Computed values

Formula & Space group & System & Functional & Average volume per atom [Å3/atom] & expt. \\
\hline
rocksalt lithium chloride & - & - & DFT (PBEsol) & 16.2 & volume 17.00 Å³/atom (diffraction) \\
Mg4Si3GeN8 & P1 & - & r2SCAN meta-GGA & 10.9 & - \\
HgMgSeTe & P4/mmm, no. 123 & - & DFT (PBE) & 25.8 & - \\
willemite-II silicon nitride & I$\bar{4}$3d, no. 220 & P = 8 GPa & DFT (PBEsol) & 9.3 & Si3N4 (P63/m) at ambient pressure: volume 10.40 Å³/atom (295 K, diffraction) \\
WMoO6 & Imma & +1% uniaxial strain along [010] & r2SCAN meta-GGA & 14.2 & - \\
In5Al2As5Sb2 & R3m & - & DFT (PBEsol) & 28.4 & - \\
Cs$_2$LaTa$_2$O$_8$ & P4/mmm, no. 123 & - & DFT (PBE) & 18.2 & - \\
PdZnPb$_8$ & C222, no. 21 & - & PET-OMAD-S (machine-learned potential) & 27.6 & - \\
TaNbP$_2$ & Pmm2, no. 25 & Pmm2-type order, 12% pairs of dissimilar atoms & PET-OMAD-S (machine-learned potential) & 15.5 & - \\
InGaTeSe & Ima2, no. 46 & +1% strain applied along the [100] axis & r2SCAN meta-GGA & 28.8 & - \\
Cd$_5$SeTe$_4$ & R3m, no. 160 & (0001) in-plane biaxial strain of -0.8% & DFT (PBEsol) & 32.7 & - \\
HfTiSi$_2$ & P2$_1$/m, no. 11 & - & CHGNet 0.3.0 (machine-learned potential) & 16.1 & - \\